r²SCAN predicts that CsMg2NaSb2 (space group P-3m1) has a mean atomic volume of 32.6 Å3/atom. PET-OMat-S (machine-learned potential) gives InO4ScZn (space group Imma) a mean atomic volume of 12.7 Å3/atom. PET-OMAD-S+D3(BJ) (machine-learned potential) predicts that 2H-AgGaO2 has a mean atomic volume of 11.7 Å3/atom. When AgGaO2 (Pna21) is measured, the volume is 13.59 Å³/atom (293 K, diffraction). DFT-LDA gives Cu4PdSb (space group F-43m) (at 4 GPa) a mean atomic volume of 12.9 Å3/atom. r²SCAN predicts that Ag2GaInSeTe3 (space group P1) has a mean atomic volume of 30.8 Å3/atom. HSE predicts that InO8W2Y (space group P-3m1) has a mean atomic volume of 20.0 Å3/atom. r²SCAN predicts that CaSe8Sr3 (space group P2) has a mean atomic volume of 28.5 Å3/atom. r2SCAN+rVV10 gives CdFe2Ti8Zn (space group I4/mmm) a mean atomic volume of 15.5 Å3/atom. GGA-PBEsol gives As2Ca (space group P21/m) a mean atomic volume of 22.0 Å3/atom. HSE predicts that Heusler AlCu2Ti (biaxial ε_∥ = -0.8%, (001) plane) has a mean atomic volume of 13.5 Å3/atom. Experimentally, unstrained AlCu2Ti (Fm-3m) has a volume of 13.66 Å³/atom (diffraction). MACE-MPA-0 (machine-learned potential) gives Mo4Ta2W3 (space group P-3m1) a mean atomic volume of 16.3 Å3/atom. GGA-PBEsol gives HfLuN (space group P-6m2) a mean atomic volume of 16.2 Å3/atom. HISS+SOC predicts that ScSbSe (space group P4/nmm) has a mean atomic volume of 24.1 Å3/atom. r2SCAN+SOC predicts that Ga2Ir2La (space group I4/mmm) has a mean atomic volume of 18.8 Å3/atom. GGA-PBEsol predicts that SrRu2As2 (space group I4/mmm) has a mean atomic volume of 19.0 Å3/atom. SevenNet-0 (machine-learned potential) gives Al2ZnZr (space group P4/mmm) (at 1.5 GPa) a mean atomic volume of 16.8 Å3/atom. GGA-PBEsol predicts that CsLiMgTe2 (space group C2/m) has a mean atomic volume of 33.8 Å3/atom. PET-OMat-S (machine-learned potential) predicts that CdSe (space group R3m) has a mean atomic volume of 29.9 Å3/atom. Measurements on CdSe (P63mc) find a volume of 28.05 Å³/atom (diffraction). rVV10 predicts that Be2Br3I (space group P1) has a mean atomic volume of 28.4 Å3/atom. GGA-PBEsol predicts that CuAl3 (space group Pm-3n) has a mean atomic volume of 15.0 Å3/atom. PET-MAD-S 1.6 (machine-learned potential) predicts that BiCsF6Pb (space group P312) has a mean atomic volume of 24.7 Å3/atom. GGA-PBEsol gives Cd3ZnTe3S (space group Pmm2) (-2% uniaxial strain along [001]) a mean atomic volume of 29.7 Å3/atom. r²SCAN gives BiGa2Sr (space group P4/mmm) a mean atomic volume of 26.4 Å3/atom. r2SCAN+SOC gives La3P2Se (space group C2/m) a mean atomic volume of 28.0 Å3/atom.